Compound	Space group	Theory	Result	measured
monoclinic GaAl₂As₃	Cc, no. 9	r2SCAN	heat of formation -0.6 eV per atom	-
hexagonal Ca₁₀V₆O₂₅	P-6, no. 174	r2SCAN	calculated density 3.13 g/cc; energy above the lowest-energy combination of other phases -11 meV atom⁻¹; cohesive energy 6.02 eV per atom	-
monoclinic NaMn₃Br₈	C2/m, no. 12	r²SCAN+U+rVV10	maximum atomic magnetic moment μ_max 4.49 μB; spontaneous magnetization 0.50 T; magnitude of the spin polarization at the Fermi level 100 %; lowest energy among non-FM spin configurations, referenced to FM 4 meV per magnetic atom	-
orthorhombic Cu₂CdGeS₄	-	HSE06	calculated smallest direct band-gap energy E_g,dir 1.72 eV; calculated band gap with SOC 1.71 eV; calculated density 4.54 g/cc; energy above the lowest-energy combination of other phases -19 meV atom⁻¹	band gap 2.04 eV (powder, external quantum efficiency edge), band gap 2.05 eV (orthorhombic), density 4.6 g/cm³ (orthorhombic, calculated from X-ray cell)
orthorhombic Mg₃Hg₂Se₅	Imm2, no. 44	TASK	calculated difference between the minimum direct gap and the fundamental gap with the TASK functional 0.00 eV	-
monoclinic Zn₃Te₂Se	Cc, no. 9	r²SCAN+rVV10	highest principal lattice thermal conductivity (LTC) at room temperature from an r2SCAN phonon BTE calculation 11.40 W/(m K)	-
triclinic AgCrF₆	P-1, no. 2	r2SCAN	maximum atomic magnetic moment μ_max 1.50 μB; spontaneous magnetization 0.11 T	-
tetragonal Li₂FeF₆	P4₂/mnm, no. 136	HSE06	calculated band gap 2.5 eV	-